Calculated properties

When In4Ni3Sn (P4mm, no. 99) is calculated with r2SCAN, the volume is 18.1 Å³ per atom.

When Hf3TiBi2As2 (P3m1) is calculated with PET-OMAD-S (machine-learned potential), the formation energy is -0.66 eV per atom.

When Se4Sn2Te2V (P3m1, no. 156) is calculated with optPBE-vdW (remark: doubtful: it includes the strain energy of another functional's geometry), the formation energy is -0.15 eV per atom.

When Ga2PdPtSc2 (P-6m2, no. 187) is calculated with SevenNet-l3i5 (machine-learned potential), the formation energy is -0.93 eV per atom.

We ran LDA on AlMn (Pm-3m, no. 221) (uniaxial strain ε = -0.75% along [111]) and found that its density of states within about 0.2 eV of the Fermi level is 1.113 states/eV per atom, its mean Fermi velocity is 2.680 10⁵ m/s, its spin polarisation near the Fermi level is -82.10 %, its largest spin moment on one atom is 1.717 μB, its energy relative to the unstrained cell is 0.627 meV/atom and its uniaxial stress, positive in tension is -2.289 GPa. Experimentally, unstrained AlMn (τ, P4/mmm) has an ordered moment of 1.94 μB (for Mn).

When CoFe4Ni2 (Fmm2, no. 42) ((001) biaxial strain, ε∥ = +3%, ε⊥ = 0) is calculated with PBEsol, the magnetic moment is 1.89 μB per atom.

We ran PBEsol on Au6Al (R-3) (at 10 GPa) and found that its volume is 16.2 Å³ per atom.

When B3 MgTe (at p = 4.5 GPa) is calculated with GLLB-SC, the electron effective mass is 0.37 electron masses.

We ran optB88-vdW on BiCrPt6 (P4/mmm, no. 123) and found that its density of states within about 0.2 eV of the Fermi level is 1.091 states/eV per atom, its spin polarisation near the Fermi level is 52.31 % and its largest spin moment on one atom is 3.085 μB.

We ran PET-MAD-S 1.6 (machine-learned potential) on CuS (C2/m, no. 12) and found that its volume is 15.5 Å³ per atom. In the lab, CuS (P63/mmc) shows a volume of 16.82 Å³/atom (55 K, diffraction).

When C2H12Ga2N2 (P2_1/c, no. 14) (at p = 2 GPa) is calculated with HSE06+BSE, the binding energy of the lowest direct exciton is 1.001 eV, the energy of the lowest bright exciton is 5.072 eV and the refractive index at 589 nm with excitons is 1.902.

When TiCo2IrSi5 (P3m1) (+0.5% biaxial strain in the (0001) plane) is calculated with SevenNet-0 (machine-learned potential), the volume is 14.2 Å³ per atom.

When I3Ni3Sb (Pm, no. 6) (lattice parameters set to Zn3SbI3 values) is calculated with HSE12 (remark: doubtful), the calculated band gap is 0.00 eV.

When CoNb2Ru5Ta2 (P-1, no. 2) is calculated with PBEsol (remark: doubtful: it relaxed to a cell whose proportions differ from the given one's by over 8%), the bulk modulus is 268 GPa.

When Sb5Se4 (I4/m, no. 87) is calculated with TM (remark: doubtful: it includes the strain energy of another functional's geometry), the formation energy is 0.00 eV per atom.

When Al2GaN6Sc3 (Cm, no. 8) (uniaxial strain ε = +0.8% along [001]) is calculated with SCAN, the volume is 12.2 Å³ per atom.

When FeMnSi2 (P2_1, no. 4) is calculated with r2SCAN, the density of states within about 0.2 eV of the Fermi level is 0.513 states/eV per atom, the spin polarisation near the Fermi level is -66.58 % and the largest spin moment on one atom is 2.106 μB.

When SbScSe3 (P2_1/m, no. 11) is calculated with HSE06+D3, the lattice constant a is 6.988 Å, the lattice constant b is 3.880 Å, the lattice constant c is 9.801 Å, the density is 5.044 g/cm³, the mean distance to the nearest neighbour is 2.667 Å and the β of the conventional cell is 89.78 °.

We ran HSE06 on Ga5In2PSb6 (R3m, no. 160) (uniaxial strain ε = +1.2% along [0001]) and found that its calculated band gap is 0.00 eV.

We ran HISS on Hf2N4VZr (Pmmm, no. 47) (at p = 6 GPa) and found that its volume is 11.0 Å³ per atom.

We ran PBEsol on Ge4P4Ru (P1, no. 1) (uniaxial strain ε = -2.25% along [100]) and found that its calculated smallest direct gap is 1.019 eV.

We ran AM05 on Au7Si (Fm-3m, no. 225) (remark: doubtful: it includes the strain energy of another functional's geometry) and found that its formation energy is 0.06 eV per atom.

We ran PET-OMat-S+D3(BJ) (machine-learned potential) on CH6N3O4Re (P-1, no. 2) and found that its volume is 10.3 Å³ per atom. Experimentally, CH6N3O4Re (P-1) has a volume of 10.30 Å³/atom (100 K, diffraction).

We ran PET-OMAD-S (machine-learned potential) on filled skutterudite LaRu4Sb12 (uniaxial strain ε = -0.75% along [001]) and found that its energy relative to the unstrained cell is 0.605 meV/atom and its uniaxial stress, positive in tension is -1.139 GPa.